Compound  Space group  Case  Theory  Remark  Result  measured
ScInAlN<sub>3</sub>  P3m1  -  DFT-LDA  -  average volume per atom 10.5 Å³ per atom  -
CsCl-type YCu  -  -  GGA-PBEsol  -  room-temperature resistivity 17.6 μΩ-cm  -
diamond (carbon)  -  -  GGA-PBEsol  without LO-TO splitting  ω<sub>max</sub>(Γ) 1309 cm-1  highest zone-centre phonon = 1332 cm⁻¹ (diamond, single crystal, Raman)
rock salt scandium monosulphide  Fm-3m  biaxially strained by +3% in the (111) plane  GGA-PBE  -  bulk resistivity × MFP, basal plane 9.051 10⁻¹⁶ Ω m²; (ρλ)_c 8.927 10⁻¹⁶ Ω m²  -
Ga<sub>2</sub>AlAs<sub>3</sub>  I-4m2  -  RPBE  -  average volume per atom 24.5 Å³ per atom  -
BeZnSe<sub>2</sub>  R3m  biaxially strained by +1% in the (0001) plane  PBE0@PBE  -  computed E<sub>gap</sub> 4.10 eV  -
zinc silicon nitride  R3m  biaxially strained by +1.5% in the (0001) plane  PBE+D3(BJ)  -  bulk modulus B<sub>0</sub> 163 GPa  -
Lu<sub>3</sub>PbC  Pm-3m  with the lattice vectors of Sc<sub>3</sub>PbC  PET-OMAD-S (machine-learned potential)  -  lowest ω<sub>opt</sub>(Γ) (< 0 if imaginary) 95.71 cm-1  -
InAlPAs  P3m1  -  PET-MAD-S 1.6 (machine-learned potential)  -  average volume per atom 24.3 Å³ per atom  -
ordered AlP<sub>0.5</sub>As<sub>0.5</sub>  P-4m2  biaxially strained by -1% in the (001) plane  r2SCAN meta-GGA  -  effective mass of electrons 0.30 m0  -
AuCu3-type YPt<sub>3</sub>  -  biaxially strained by -1% in the (001) plane  r2SCAN meta-GGA  -  bulk resistivity × MFP, basal plane 10.80 10⁻¹⁶ Ω m²; (ρλ)_c 10.88 10⁻¹⁶ Ω m²; E(ε) − E(0) 2.924 meV per atom; direction-averaged in-plane stress σ<sub>ip</sub> (positive for tension) -2.768 GPa  -
calcium carbodiimide  R-3m  biaxially strained by +0.8% in the (0001) plane  GGA-PBEsol  -  C<sub>13</sub> 54.00 GPa; C<sub>33</sub> 203.2 GPa; C<sub>44</sub> 6.97 GPa; E(ε) − E(0) 0.504 meV per atom; direction-averaged in-plane stress σ<sub>ip</sub> (positive for tension) 0.864 GPa; Poisson's ratio (Voigt–Reuss–Hill average) 0.374  -
D022 tantalum trialuminide  -  -  GGA-PBEsol  without LO-TO splitting  ω<sub>max</sub>(Γ) 360 cm-1  -
CdSb<sub>2</sub>O<sub>6</sub>  P-31m  with the lattice vectors of PbSb<sub>2</sub>O<sub>6</sub>  LDA (VWN)  -  computed E<sub>gap</sub> 1.02 eV  CdSb2O6 (P-31m): optical gap = 3.48 eV (at an unstated temperature, from a diffuse-reflectance Tauc plot, on a powder)
3R-silver indium oxide  -  biaxially strained by +3% in the (0001) plane  vdW-DF-cx  doubtful: the gap is so narrow that the bands may be crossed or inverted  computed minimum direct band gap 0.863 eV  unstrained AgInO2 (3-layer polytype, R-3m): smallest direct gap = 3.0 eV (powder, diffuse reflectance)
CsK3F4  Pm-3m  -  PBE+D3(BJ)  -  effective mass of electrons 0.53 m0  -
β′-CuZn  -  -  GGA-PBE  -  electronic DOS in a window of about ±0.2 eV centered on the Fermi energy 0.243 states/eV per atom; average band velocity magnitude at E<sub>F</sub> 12.93 10⁵ m/s  -
GaBAs2  P-4m2  -2.4% biaxial strain in the (001) plane  MS2  -  computed E<sub>gap</sub> 0.25 eV  -
L1₁-ordered PtCu  -  biaxially strained by +2% in the (0001) plane  GGA-PBEsol  -  average band velocity magnitude at E<sub>F</sub> 6.734 10⁵ m/s; direction-averaged Drude plasma frequency 6.672 eV; ω<sub>p</sub> (basal plane) 7.492 eV; c-axis unscreened plasma energy 4.616 eV; ⟨ρλ⟩ (orientational average) 8.597 10⁻¹⁶ Ω m²; bulk resistivity × MFP, basal plane 6.852 10⁻¹⁶ Ω m²  -
CdZnSe2  P3m1  -  GGA-PBEsol  -  average volume per atom 25.2 Å³ per atom  -
w-boron nitride  -  at 6 gigapascals  PBE0  -  computed E<sub>gap</sub> 7.30 eV  BN (hexagonal, P63/mmc) at ambient pressure: band gap = 6.0 eV (direct)
Mo2RhAl5  P4/mmm  -  r2SCAN meta-GGA  -  C<sub>33</sub> 254.2 GPa; C<sub>44</sub> 95.86 GPa; Poisson's ratio (Voigt–Reuss–Hill average) 0.310; polycrystalline longitudinal sound velocity 6.581 km/s; polycrystalline transverse sound velocity 3.455 km/s; Debye characteristic temperature from elastic data 468.4 K  -
Ga1 Na1 Te2  I-42d  -  PBEsol+D3(BJ)  -  hole effective mass (harmonic mean over directions) 0.365 m0  -
NiRuAl2  P4/mmm  -  GGA-PBEsol  -  enthalpy of formation -0.69 eV atom⁻¹  -
B19 WIr  -  biaxially strained by -0.75% in the (001) plane  GGA-PBE  -  computed E<sub>gap</sub> 0.00 eV  -
Ni<sub>3</sub>Sc<sub>2</sub>S<sub>2</sub>  R-3m  -  GGA-PBE  -  computed E<sub>gap</sub> 0.00 eV  -
TaWTi<sub>2</sub>  Fm-3m  -  DFT-LDA  -  electronic DOS in a window of about ±0.2 eV centered on the Fermi energy 1.766 states/eV per atom; average band velocity magnitude at E<sub>F</sub> 4.064 10⁵ m/s  -
CdHg3Te4  P-43m  -  GGA-PBEsol  -  VRH shear modulus G 13.84 GPa; isotropic Young's modulus in the Voigt–Reuss–Hill (VRH) scheme 37.38 GPa; highest zone-center phonon frequency of the computed cell 144.1 cm-1; mixing energy relative to CdTe and HgTe in the F-43m structure 3.265 meV per atom; Poisson's ratio (Voigt–Reuss–Hill average) 0.351; polycrystalline longitudinal sound velocity 2.860 km/s  -
beta-cristobalite SiO2  I-42d  at 2 GPa  PET-OMat-S (machine-learned potential)  -  average volume per atom 14.4 Å³ per atom  SiO2 (P3221) at ambient pressure: volume = 12.58 Å³/atom (298 K, diffraction)
GaAlNP  Pmm2  -  r2SCAN meta-GGA  doubtful  electronic DOS in a window of about ±0.2 eV centered on the Fermi energy 0.016 states/eV per atom  -
lithium magnesium nitride  F-43m  -  r2SCAN+D3(BJ)  -  average volume per atom 10.0 Å³ per atom  -
Mo3ZrN4  P-6m2  -  GGA-PBEsol  -  enthalpy of formation -0.69 eV atom⁻¹  -